Computed values

Within PBE+rVV10L, trigonal ordered PbS₀.₅Se₀.₅(11-20) (P3m1) (10.1 Å film) is found to have a calculated energy band gap of 1.42 eV. When bulk PbS0.5Se0.5 (alloy, Fm-3m) is measured, the band gap is 0.33 eV (300 K).
B substituting for Ge (site 2 of 2) in MgZnGe2O6 (R3) (1 in 8) was studied in DFT (LDA), where its total spin magnetic moment of the cell equals 0.999 Bohr magnetons and its maximum atom-resolved spin moment equals 0.191 Bohr magnetons.
scheelite-type BiAsO₄(001) (8.7 Å film) was studied in BLYP, where its valence band maximum below the vacuum level equals 7.10 eV.
Within DFT (LDA), tetragonal InGa₂Sb₃(100) (I-4m2) (4.4 Å film) is found to have a mean nearest-neighbour distance of 2.619 angstrom, a film thickness (nucleus to nucleus) of 3.438 angstrom and a shortest interatomic distance of 2.582 angstrom.
Within DFT-PBE, a neutral Hf antisite on the Ni site (Hf_Ni) in tetragonal HfNi₂Si₂ (I4/mmm) (25-atom cell) is found to have a density of electronic states g(E) within roughly 0.4 eV on either side of the Fermi level of 0.445 states/eV per atom.
Within optB88-vdW, a Ta-on-Nb substitution (Ta_Nb) (site 2 of 2) in orthorhombic Nb₂WMoS₈ (Pmm2) (1 in 4) (remark: doubtful: the cells may differ in a second way, such as a distortion that only some of them made, so their differences needn't come from the stated change) is found to have a density of electronic states g(E) within roughly 0.4 eV on either side of the Fermi level of 0.373 states/eV per atom.
Ga substituting for Si in BaAlSi (P-6m2) (12.5% Ga) was studied in DFT (r2SCAN), where its density of electronic states g(E) within roughly 0.4 eV on either side of the Fermi level equals 0.476 states/eV per atom.
Within DFT-PBEsol, hexagonal CoNb₃S₆ (P6₃22) is found to have a volume per atom of 16.0 Å³ per atom.
tetragonal Co₂NiPtSi₈ (I4/mmm) was studied in DFT-PBE (remark: doubtful: it includes the strain energy of another functional's geometry), where its E_form equals -0.43 eV per atom.
rhombohedral ordered Cd₀.₅Zn₀.₅O(11-20) (R3m) (3.4 Å film) was studied in DFT-PBEsol, where its EA equals 3.83 eV.
Within r2SCAN+rVV10, N substituting for O (site 2 of 5) in GeSiO4 (C2) (1 in 24) is found to have a calculated largest energy gap near the Fermi level of 1.925 eV and a calculated gap between the highest occupied and lowest unoccupied levels of 1.716 eV.
Within DFT-PBE, a Mo-on-Nb substitution (Mo_Nb) in rhombohedral Li₂NbBiO₆ (R3) (1 in 4) is found to have a length of lattice vector a of 5.423 angstrom, a c of 14.55 angstrom, an average distance from the dopant site to its 6 nearest neighbors of 1.962 angstrom and a volume change per atom of 0.460 %.
Li9PN2 (R-3m) was studied in DFT-PBEsol, where its E_form equals -0.42 eV per atom.
A 2D sheet of trigonal ordered GaTe₀.₅Se₀.₅ (P-3m1) (2 layers) was studied in PBE+D3(BJ), where its EA equals 4.30 eV.
Within DFT-PBE, trigonal ordered Sn₀.₅Ge₀.₂₅Si₀.₂₅ (P3m1) (remark: doubtful) is found to have a density of electronic states g(E) within roughly 0.4 eV on either side of the Fermi level of 0.143 states/eV per atom.
Within PW91, rhombohedral ordered Mg₃As₁.₅P₀.₅ (R-3m) (remark: doubtful: the cell and its end members may not have kept one structure) is found to have a ΔH_mix relative to Mg₃P₂ (Pn-3m) and Mg₃As₂ (Pn-3m) of 1.178 meV atom⁻¹.